PBE run on tetragonal LaNbO4, (0 0 1) surface, thickness t = 8.8 Å finished: theoretical minimum direct band gap = 3.983 eV [experiment: LaNbO4 (C2/c): optical gap = 4.35 eV (from a fit that allows for excitons, at an unstated temperature, by diffuse reflectance, on a powder)]
PBE run on AlGaO3 (#161), (11-20) surface, thickness t = 4.9 Å finished: theoretical minimum direct band gap = 2.061 eV [experiment: AlGaO3 (alloy, R-3c): band gap = 6.45 eV (film, XPS energy-loss onset)]
rSCAN run on rock salt PbSe, (1 1 0) surface, thickness t = 4.4 Å finished: theoretical minimum direct band gap = 1.999 eV [experiment: bulk PbSe (rocksalt, Fm-3m): smallest direct gap = 0.29 eV (300 K, direct)]
HSE06+D4 run on γ-GaSe, two-dimensional crystal, N = 2 layers finished: theoretical minimum direct band gap = 2.385 eV [experiment: GaSe (R3m): band gap = 3.0 eV (film, doped, 2 layers, 77 K, Scanning tunnelling spectroscopy)]